Simulation summary

formula  symmetry  system  method  remark  result  observed
NiPt  #10  under uniaxial strain of +3% in the [001] direction, other dimensions fixed  r2SCAN meta-GGA  -  magnetization M 0.58 Bohr magnetons per atom  unstrained Ni0.5Pt0.5 (alloy, Fm-3m): saturation moment per atom = 0.22 μB (average moment per atom)
C₈H₅NiS₅  #4  P = 1.5 GPa  rVV10  -  lowest zone-centre optic mode frequency (negative when imaginary) 26.73 1/cm  -
Ca₂IrZnO₆  #12  -  HSE06 hybrid DFT  -  magnetization M 0.30 Bohr magnetons per atom  -
PtCuAl₆  #187  -  LAK  -  calculated electronic band gap 0.00 eV  -
rhombohedral bismuth telluride  -  uniaxially strained by +1.6% along [0001]  r²SCAN+D3(BJ)  -  hole effective mass mh* harmonically averaged over directions 0.216 m_e  unstrained Bi2Te3 (R-3m): hole mass = 0.21 m_e (300 K)
Ni₅Cu₂Sn  #139  -  SevenNet-0 (machine-learned potential)  -  volume per atom 12.2 Å³/atom  -
AgNi₂IO₆  #146  -  HISS  not the ground state; doubtful  hole effective mass mh* harmonically averaged over directions 3.393 m_e  -
CoSi₂ (cobalt disilicide)  #12  lattice parameters set to CoGe₂ values  HSE06 hybrid DFT  -  N(E) within ~0.2 eV of EF 0.322 states/eV per atom  -
Hf4CoP  P4/mcc  -  LAK  -  N(E) within ~0.4 eV of EF 0.826 states/eV per atom  -
Pb₂Cd₅SeTe₆  #160  -  MACE-MPA-0 (machine-learned potential)  -  formation enthalpy -0.36 eV per atom  -
Ge3Si3C4  R3m  at 4 GPa  r²SCAN+rVV10  -  N(E) within ~0.2 eV of EF 0.198 states/eV per atom  -
Pb₂In₂S₃Po₂  #164  +1.6% (0001) biaxial strain  HSE06 hybrid DFT  -  calculated electronic band gap 0.38 eV  -
VTi₃Te₈  #166  -  PBEsol+DMFT  -  max. long-lived d moment (PM state) 1.554 μ_B; maximum short-time (τ = 0) d-shell moment 2.335 μ_B; quasiparticle mass enhancement 1/Z 2.054  -
YSc2InP  P4/mmm  -  SevenNet-0 (machine-learned potential)  -  volume per atom 25.6 Å³/atom  -
Sr₃Ag₂Zn₂Sb₄  #164  -  SOGGA  -  N(E) within ~0.4 eV of EF 0.115 states/eV per atom; Hill shear modulus 20.66 GPa; polycrystalline Young's modulus (Hill) 54.35 GPa; stiffness matrix element C11 104.6 GPa; stiffness matrix element C12 44.17 GPa; stiffness matrix element C13 28.55 GPa  -
Mg2BeZn2Te5  I-4m2  -  DFT (PBEsol)  -  electron effective mass m* 0.15 m_e  -
La3Li3Bi4  I-43d  -  MACE-MPA-0 (machine-learned potential)  without LO-TO splitting  highest optical phonon frequency at Γ 380 1/cm  -
MnAl₂GeO₆  #146  lattice parameters set to MnAl₂SnO₆ values  HISS  -  calculated electronic band gap 5.00 eV  -
Pb₂HgZn₂Te₅  #160  -  HSE12  -  calculated minimum vertical band gap 1.490 eV  -
Mn₆Si  #166  -  HSE06 hybrid DFT  doubtful: the run may have ended in a false, metastable or unconverged electronic or spin state  magnetization M 3.52 Bohr magnetons per atom  -
ZnCuMo2O8  P-1  at 4 GPa  DFT (PBEsol)  -  max. atomic spin moment ms 0.556 μ_B  -
Co₂C (dicobalt carbide)  #58  -  DFT (PBEsol)  -  N(E) within ~0.2 eV of EF 0.938 states/eV per atom  -
CuBSeS  #81  -  WC  doubtful: it includes the strain energy of another functional's geometry  formation enthalpy -0.26 eV per atom  -
PtNi₇  #187  -1.2% (0001) biaxial strain  r2SCAN meta-GGA  -  out-of-plane strain ε⊥ for the (0001) orientation 0.910 %  -